Calculated properties

When Ac₂O₃ (Ia3̄, cubic) is calculated with HSE06 hybrid DFT, the calculated least direct gap is 4.12 eV and the density is 8.16 g/cm³. When Ac2O3 (hexagonal La2O3 type, P-3m1) is measured, the density is 9.19 g/cm³ (X-ray diffraction).
When clinopyroxene NaCrGe₂O₆ is calculated with r²SCAN+U, the calculated least direct gap is 3.10 eV and the calculated band gap with spin-orbit coupling is 2.96 eV.
When SrCu2SiS4 (I-42m) is calculated with HSE06+D3, the calculated least direct gap is 2.30 eV, the calculated band gap with spin-orbit coupling is 2.29 eV, the density is 4.08 g/cm³ and the energy above competing phases is -10 meV/atom. Experimentally, SrCu2SiS4 (P31) has a smallest direct gap of 3.4 eV (powder, diffuse reflectance). Experimentally, SrCu2SiS4 (phase not stated) has a density of 3.825 g/cm³ (X-ray density, trigonal). Experimentally, SrCu2SiS4 (trigonal) has a band gap of 3.04 eV.
We ran HSE06 hybrid DFT on ordered ReSe₁.₅S₀.₅ (P1̄, triclinic) and found that its calculated least direct gap is 1.98 eV, its calculated band gap with spin-orbit coupling is 1.77 eV, its density is 7.74 g/cm³ and its energy above competing phases is 25 meV/atom.